Computed values

r²SCAN run on AgScO2 (P63/mmc), biaxial ε_∥ = +1%, (0001) plane finished: atomic volume = 14.1 A^3/atom
PBEsol run on Pd3Mg2Sb (P-3m1) finished: atomic volume = 16.3 A^3/atom
PBEsol+D3(BJ) run on germanium carbide (R3m) finished: atomic volume = 11.9 A^3/atom
OFR2 run on In3Mg (I4/mmm) finished: atomic volume = 23.7 A^3/atom
HSE06 run on VMo3Cu4Al4 (I4mm), at 8 GPa finished: atomic volume = 13.3 A^3/atom
PBEsol run on Mg3Zr2TiN6 (C2/m) finished: atomic volume = 10.8 A^3/atom
LDA+U run on hafnium oxide (C2/m) finished: atomic volume = 13.9 A^3/atom; vs experiment: HfO2 (P21/c): volume 11.53 Å³/atom (diffraction)
r²SCAN+rVV10 run on CoTeI (Pmmn), at 3 GPa finished: atomic volume = 24.0 A^3/atom
PET-OMat-S (machine-learned potential) run on LiCeGe (P63/mmc) finished: atomic volume = 21.8 A^3/atom
GFN1-xTB (tight binding) run on B2PAs (Pmc21), biaxial ε_∥ = -1.2%, (001) plane finished: atomic volume = 12.3 A^3/atom
PBEsol run on SnGa6ZnN8 (P-42m) finished: atomic volume = 11.9 A^3/atom
MACE-MPA-0 (machine-learned potential) run on dicopper tin trisulfide (Imm2), biaxial ε_∥ = -2%, (001) plane finished: atomic volume = 20.1 A^3/atom; vs experiment: unstrained Cu2SnS3 (Cc): volume 20.06 Å³/atom (293 K, diffraction)
MACE-MPA-0 (machine-learned potential) run on ordered LaOCl0.5Br0.5 (P4mm) finished: atomic volume = 20.7 A^3/atom
rev-vdW-DF2 run on MnP-type nickel monosilicide, +0.75% axial strain in the [010] direction finished: atomic volume = 12.1 A^3/atom; vs experiment: unstrained NiSi (Pnma): volume 12.10 Å³/atom (diffraction)
OFR2 run on MoTa4 (R-3m) finished: atomic volume = 17.2 A^3/atom
MS0 run on IrPS (P213), +2.4% uniaxial strain along [001] finished: atomic volume = 15.2 A^3/atom
r²SCAN run on B2NP (I-42d), +2% uniaxial strain along [100] finished: atomic volume = 8.7 A^3/atom
r²SCAN run on zinc selenide (R3m) finished: atomic volume = 22.8 A^3/atom; vs experiment: ZnSe (F-43m): volume 22.76 Å³/atom (diffraction)
WC run on KNa2BN2 (I4/mmm) finished: atomic volume = 15.2 A^3/atom
r²SCAN run on Bi2Sr4O (I4mm) finished: atomic volume = 31.8 A^3/atom
HISS run on ZnHfBi (P4/nmm) finished: atomic volume = 22.3 A^3/atom
r²SCAN run on Mo2WNbTa2 (Cmmm) finished: atomic volume = 16.7 A^3/atom
LDA run on Pb3Sn3SeS5 (Cm), -0.75% biaxial strain in the (100) plane finished: atomic volume = 24.7 A^3/atom
MACE-MPA-0 (machine-learned potential) run on Zr2Tl (I4/mmm) finished: atomic volume = 23.1 A^3/atom